Computed values

antiperovskite NSbSr₃ by PET-OMAD-S (machine-learned potential) -> average volume per atom 27 Å^3/atom
CSi (P3m1) by PET-OMAD-S (machine-learned potential) -> ΔHf -0.3 eV/atom [measured: CSi (β, cubic, F-43m): formation enthalpy = -65.3 kJ/mol (298 K)]
AlGaInP₃ (Imm2) by GFN1-xTB (tight binding) -> B0 72 GPa
β-N₃Na, +2% [0001] uniaxial strain by DFT-LDA -> average volume per atom 13 Å^3/atom
cubic antiperovskite CMgNi₃, under biaxial strain of -3% in the (001) plane by DFT (PBEsol) -> average volume per atom 10 Å^3/atom
BeCdSSe (P3m1) by DFT (PBEsol) (remark: doubtful) -> direction-averaged optical dielectric constant 6.716, average κL at room temperature 4.298 W/m-K, in-plane (⊥ c) lattice thermal conductivity at room temperature 4.226 W/m-K, c-axis component of the lattice thermal conductivity tensor at room temperature 4.443 W/m-K, orientation-averaged phonon thermal conductivity at room temperature for isotopically pure material 4.356 W/m-K, directionally averaged long-wavelength refractive index 2.592
SiSn (P63mc), +1.5% biaxial strain in the (0001) plane by TASK -> calculated smallest valence-to-conduction band gap at the same k-point 0.574 eV
Li2PtIn (F-43m) by DFT (PBEsol) -> B0 82 GPa
c-BN by GW (G0W0@PBE) -> calculated smallest valence-to-conduction band gap at the same k-point 10.99 eV [measured: BN (hexagonal (h-BN), P63/mmc): smallest direct gap = 6.4 eV (film, 300 K, photocurrent spectroscopy)]
zinc-blende AlAs (F-43m) by r2SCAN meta-GGA -> ΔHf -0.6 eV/atom [measured: formation enthalpy = -116.3 kJ/mol, or -0.6027 eV/atom (298.15 K)]
half-Heusler NiSbSc by DFT (PBEsol) -> average volume per atom 18 Å^3/atom
Pd₂Ti (I4/mmm) by DFT (PBEsol) -> crystal density 9.678 g/cm^3, avg. NN distance rNN 2.653 Å, length of lattice vector a 3.227 Å, lattice parameter c 8.592 Å, avg. NN distance at the Pd site (8 neighbors) 2.708 Å [measured: a = 3.24, c = 8.48 Å (MoSi2 type)]
zinc-blende SZn, -0.75% [111] uniaxial strain by GW (G0W0@PBE) -> calculated band-gap energy 3.4 eV [measured: SZn (sphalerite, F-43m): band gap = 3.8 eV (p-type)]
C15 HfW2 (Fd-3m) by DFT (PBEsol) -> B0 237 GPa
Ga2AlP2As (I-4m2) by DFT (PBEsol) -> harmonic average of the effective mass of holes over crystal directions 0.217 mₑ, Voigt–Reuss–Hill shear modulus 47.24 GPa, aggregate Young's modulus Y (VRH) 118.5 GPa, elastic stiffness constant C11 153.0 GPa, elastic stiffness constant C12 30.33 GPa
zinc-blende BeSe (F-43m) by HSE06@PBE -> calculated smallest valence-to-conduction band gap at the same k-point 5.502 eV [measured: smallest direct gap = 5.5 eV (zincblende, direct gap at zone centre)]